We ran HSE06+D3(BJ) on ordered W<sub>0.75</sub>Mo<sub>0.25</sub>S<sub>2</sub> in Pm and found that its computed minimum direct band gap is 1.972 eV. Experimentally, W0.75Mo0.25S2 (alloy, P63/mmc) has a band gap of 2.27 eV (1 layer, 300 K, scanning tunnelling spectroscopy). We ran HSE06 on the (11-20) surface plane of GaBN<sub>2</sub> in P3m1 (8.6 Å slab) and found that its computed minimum direct band gap is 3.334 eV. When the (1 1 0) surface plane of Ba<sub>2</sub>AuP in Fm-3m (8.3 Å slab) is calculated with HSE06, the computed minimum direct band gap is 0.738 eV. We ran HSE06 on Ga<sub>3</sub>P<sub>2</sub>As in Cc and found that its computed minimum direct band gap is 2.190 eV. We ran r²SCAN on the (0 1 0) surface plane of Cd<sub>3</sub>S<sub>2</sub>Te in Fdd2 (6.4 Å slab) and found that its computed minimum direct band gap is 2.137 eV. We ran TASK on the (100) surface of KHBr2 in I4/mcm (10.9 Å film) (remark: doubtful: the result may have an error that comes from the set-up or the analysis) and found that its computed minimum direct band gap is 7.090 eV. We ran HSE06 on the (110) surface of TiSnS3Se in Imm2 (15.1 Å film) and found that its computed minimum direct band gap is 1.174 eV. We ran PBEsol on the (0 1 0) surface plane of ordered Mg<sub>0.5</sub>Zn<sub>0.5</sub>S<sub>0.75</sub>Te<sub>0.25</sub> in Cm (8.0 Å slab) and found that its computed minimum direct band gap is 2.578 eV. We ran HSEsol on the (11-20) surface of Ga3AlAs3Sb in R3m (4.1 Å film) and found that its computed minimum direct band gap is 2.244 eV. We ran HISS on the (0 1 0) surface plane of BaScAuSe<sub>3</sub> in P2<sub>1</sub>/m (10.2 Å slab) and found that its computed minimum direct band gap is 2.310 eV. We ran HSE06 on Na3GaI4 in I4/mmm and found that its computed minimum direct band gap is 2.765 eV. We ran HISS on the (1 0 0) surface plane of Ba<sub>2</sub>MgP<sub>2</sub> in Cmc2<sub>1</sub> (6.6 Å slab) and found that its computed minimum direct band gap is 0.914 eV. When ordered Ga<sub>0.2</sub>Al<sub>0.8</sub>P<sub>0.4</sub>As<sub>0.6</sub> in Imm2 is calculated with HSE12, the computed minimum direct band gap is 2.449 eV. We ran TM on the (1 1 0) surface plane of barium bismuth oxyborate in C2/m (9.5 Å slab) and found that its computed minimum direct band gap is 2.651 eV. We ran HSE06 on the (0 1 0) surface plane of rhodium sesquioxide in Pbcn (10.3 Å slab) and found that its computed minimum direct band gap is 1.001 eV. In the lab, bulk Rh2O3 (III, Pbca) shows a band gap of 1.2 eV. When the (11-20) surface plane of BaGaGeH in P3m1 (10.8 Å slab) is calculated with r²SCAN, the computed minimum direct band gap is 1.003 eV.